First-principles data

Compound; Space group; Theory; Result; expt.
Dy2O3; Ia-3; HSE06; lattice constant a 10.595 Å; a = 10.667 Å (cubic C-type (bixbyite))
SrAuSi₃ (strontium gold silicide); #107; PBEsol; energy of formation -0.45 eV per atom; -
sodium magnesium trifluoride (NaMgF₃); #62; RPBE; volume 12.4 Å³ per atom; volume = 11.20 Å³/atom (175 K, diffraction)
spinel cadmium selenochromite; #227; LDA; "longitudinal speed of sound 4.44 km/s; transverse speed of sound 2.11 km/s; Debye temperature 255 K"; Debye temperature = 360 K (spinel, 90 K)